Calculated properties

| crystal | symmetry | system | functional | remark | volume [Å³/atom] | experimental value |
|---|---|---|---|---|---|---|
| Zr2GeSiO8 | I-4 | +3% biaxial strain in the (110) plane | DFT-PBE | - | 10.8 | - |
| CoFe | Cmmm, No. 65 | at a pressure of 8 GPa | EAM (force field) | - | 10.9 | CoFe (Pm-3m) at ambient pressure: volume 11.66 Å³/atom (diffraction) |
| ordered Si0.5Ge2.5N4 | I-4, No. 82 | biaxially strained by +1.5% in the (001) plane | DFT-PBEsol | - | 11.3 | - |
| ordered Sn0.75Si0.25 | P-4m2, No. 115 | biaxially strained by -3% in the (100) plane | PET-OMAD-S (machine-learned potential) | - | 29.6 | - |
| ordered Mg0.5Zn0.5O | Pmc2_1, No. 26 | +0.8% [100] uniaxial strain | rigid-ion Morse (force field) | - | 11.9 | - |
| As4Mo5 | I4/m, No. 87 | - | DFT-PBE | - | 17.1 | - |
| Ge5Si11 | Pm | -1% biaxial strain in the (001) plane | DFT-PBE | - | 21.1 | - |
| Cu3Sn | Pmmn, No. 59 | biaxially strained by +1.6% in the (001) plane | MACE-MPA-0 (machine-learned potential) | - | 14.6 | unstrained Cu3Sn (Pmmn): volume 14.05 Å³/atom (diffraction) |
| Cs5RbBr6 | P-3m1 | - | DFT-PBEsol | - | 45.4 | - |
| ordered HgS0.25Se0.75 | P3m1, No. 156 | biaxially strained by -2.4% in the (0001) plane | DFT-PBEsol | - | 27.4 | - |
| MoO9W2 | Cmmm, No. 65 | +3% [001] uniaxial strain | DFT-PBEsol | - | 15.3 | - |
| CaO6Sn2Sr | P4/mmm, No. 123 | - | SevenNet-l3i5 (machine-learned potential) | - | 13.7 | - |
| AuCs2H6Pt | Fm-3m, No. 225 | - | DFT-PBE | - | 17.0 | - |
| CdIn4O8Zn | F-43m, No. 216 | - | RPBE | - | 14.5 | - |
| Co5Fe4Ni | P4/mmm, No. 123 | -1.5% [100] uniaxial strain | EAM (force field) | - | 11.3 | - |
| Co2PdRuSi8 | Pmm2, No. 25 | - | MACE-MPA-0 (machine-learned potential) | - | 14.2 | - |
| CrTiHfN3 | Imm2 | - | PET-OMat-S (machine-learned potential) | - | 10.2 | - |
| α-elemental bismuth | - | - | MS2 | - | 34.0 | volume 35.38 Å³/atom (diffraction) |
| Mn2S4Sn | Cmmm, No. 65 | biaxially strained by -2.4% in the (001) plane | DFT-PBEsol | - | 18.1 | - |
| Co4Fe7Ni3 | P4/mmm, No. 123 | - | PET-OMat-S (machine-learned potential) | - | 11.5 | - |
| C2Ge2Si3Sn | Pmm2, No. 25 | biaxially strained by +2% in the (001) plane | GFN1-xTB (tight binding) | doubtful: it relaxed to a cell whose proportions differ from the given one's by over 8% | 16.8 | - |
| Pb5C4Ge | R3m | - | DFT-PBE | - | 22.3 | - |
| ordered Mg0.5Cd0.5S | R-3m, No. 166 | at a pressure of 8 GPa | DFT-r2SCAN | - | 17.5 | - |
| gallium(III) nitride | P-6m2, No. 187 | - | DFT-PBE | - | 10.4 | GaN (P63mc): volume 11.52 Å³/atom (diffraction) |
| Al2GaInN4 | Cm, No. 8 | -1.2% [010] uniaxial strain | SevenNet-l3i5 (machine-learned potential) | - | 12.1 | - |
| B2 RuTi | Pm-3m, No. 221 | - | DFT-PBEsol | - | 14.1 | volume 14.42 Å³/atom (diffraction) |
| tsumoite (bismuth monotelluride) | - | - | rVV10 | - | 36.3 | volume 33.94 Å³/atom (diffraction) |
| CGeSi2 | P-4m2, No. 115 | biaxially strained by +2% in the (001) plane | PBE+D3(BJ) | - | 15.3 | - |
| CoNiGeSi | Pmm2 | +2.4% biaxial strain in the (010) plane | AM05 | - | 11.9 | - |
| Hf3N8Sn3 | R-3m, No. 166 | - | PET-OMAD-S (machine-learned potential) | - | 13.2 | - |
| RuIr3Ni2Si3 | P3m1 | -1% uniaxial strain along [0001] | DFT-PBEsol | - | 14.0 | - |
| Li2NbO6Ta | R-3, No. 148 | - | MACE-MPA-0+D3(BJ) (machine-learned potential) | - | 10.8 | - |